Benchmark for spinel CuRh2S4 (Fd-3m)

Band gap
- calculated, SCAN: 0.00 eV
- calculated, HSE06: 0.00 eV
- calculated, SCAN+rVV10: 0.00 eV
- calculated, PBEsol: 0.00 eV
- calculated, PBEsol+DMFT: 0.00 eV
- calculated, r²SCAN: 0.00 eV
- calculated, PBE: 0.00 eV
- calculated, LDA: 0.00 eV
- calculated, rVV10: 0.00 eV
- calculated, r2SCAN+rVV10: 0.00 eV
- lab: 0 eV (a metal, no gap)

Volume
- calculated, PBE: 17.14 Å³/atom
- calculated, r2SCANh: 16.74 Å³/atom
- calculated, LDA: 16.28 Å³/atom
- calculated, MS2: 16.89 Å³/atom
- calculated, HSE06: 16.79 Å³/atom
- calculated, PBEsol: 16.41 Å³/atom
- calculated, OFR2: 16.64 Å³/atom
- calculated, PET-OMat-S (machine-learned potential): 17.1 Å³/atom
- calculated, r2SCAN+D4: 16.62 Å³/atom
- calculated, r²SCAN: 16.83 Å³/atom
- calculated, PBE0: 16.79 Å³/atom
- calculated, SCAN: 16.74 Å³/atom
- calculated, MACE-MPA-0 (machine-learned potential): 17.29 Å³/atom
- calculated, BEEF-vdW: 17.49 Å³/atom
- lab: 16.76 Å³/atom (diffraction)

Lattice constant a
- calculated, HSE06: 9.796 Å
- calculated, OFR2: 9.767 Å
- calculated, r²SCAN: 9.805 Å
- calculated, optB86b-vdW: 9.81 Å
- calculated, vdW-DF-cx: 9.759 Å
- calculated, vdW-DF3-opt2: 9.805 Å
- calculated, optB88-vdW: 9.882 Å
- calculated, SCAN: 9.787 Å
- calculated, PBEsol: 9.718 Å
- calculated, PBE: 9.865 Å
- calculated, PBE0: 9.796 Å
- calculated, LDA: 9.639 Å
- calculated, BLYP: 10.08 Å
- calculated, PBE+D3: 9.749 Å
- lab: 9.791 Å (diffraction)
- lab: 9.79 Å (cubic spinel, ceramic, X-ray diffraction)